Calculated properties

Task: estimate the r2SCAN result for rocksalt LiI.
Answer: ⟨ε∞⟩ 3.807, n_avg (long-wavelength limit, mean over directions) 1.951 and signed birefringence (nε − nω) 0.000
When it is measured, the electronic permittivity is 3.8 (tabulated) and the refractive index is 1.96 (NaCl type, single crystal, at 470 nm).

Task: estimate the PBEsol result for GaSc₃O₆ [#146].
Answer: ⟨ε∞⟩ 4.752, n_avg (long-wavelength limit, mean over directions) 2.180 and signed birefringence (nε − nω) -0.076

Q: What does PBE give for ScAlN₂ [#8]?
A: The ⟨ε∞⟩ is 5.851 and the n_avg (long-wavelength limit, mean over directions) is 2.419.

Task: estimate the PBE result for KRbH₂ [#123].
Answer: ⟨ε∞⟩ 2.812, n_avg (long-wavelength limit, mean over directions) 1.677 and signed birefringence (nε − nω) -0.003

Task: estimate the PBEsol result for Y₂Sc₂InGa₂N₇ [#44] (remark: doubtful).
Answer: ⟨ε∞⟩ 9.973 and n_avg (long-wavelength limit, mean over directions) 3.158

Task: estimate the PBEsol result for ZnAl2S4 [Fd-3m].
Answer: ⟨ε∞⟩ 6.525, n_avg (long-wavelength limit, mean over directions) 2.554 and signed birefringence (nε − nω) 0.000

Q: What does r2SCAN give for Mg4SnSiO8 [F-43m]?
A: The ⟨ε∞⟩ is 3.164, the n_avg (long-wavelength limit, mean over directions) is 1.779 and the signed birefringence (nε − nω) is 0.000.

Task: estimate the PBE result for Ti2N2S [Cmc21].
Answer: ⟨ε∞⟩ 7.810

Task: estimate the PBEsol result for InGa₂Al₃P₃As₃ [#8] (remark: doubtful).
Answer: ⟨ε∞⟩ 10.44 and n_avg (long-wavelength limit, mean over directions) 3.231

Task: estimate the PBEsol result for Rb₄ClF₃ [#221].
Answer: ⟨ε∞⟩ 2.179, n_avg (long-wavelength limit, mean over directions) 1.476 and signed birefringence (nε − nω) 0.000

Q: What does PBEsol give for Cu₂InAlO₄ [#164] (remark: doubtful)?
A: The ⟨ε∞⟩ is 5.554 and the n_avg (long-wavelength limit, mean over directions) is 2.357.

Task: estimate the PBEsol result for InAlGaN₃ [#9].
Answer: ⟨ε∞⟩ 6.034 and n_avg (long-wavelength limit, mean over directions) 2.456

Task: estimate the PBEsol result for Sn₅SiC₆ [#157].
Answer: ⟨ε∞⟩ 9.310

Task: estimate the PBEsol result for Ga₃Al₄P₂As₅ [#8].
Answer: ⟨ε∞⟩ 10.53 and n_avg (long-wavelength limit, mean over directions) 3.244

Task: estimate the PBEsol result for HfMoN₂O₂ [#12] (remark: doubtful).
Answer: ⟨ε∞⟩ 8.403 and n_avg (long-wavelength limit, mean over directions) 2.899

Task: estimate the r2SCAN result for cubic AlN [#216].
Answer: ⟨ε∞⟩ 4.255
In experiments on AlN (F-43m), the electronic permittivity is 4.2 (zinc blende).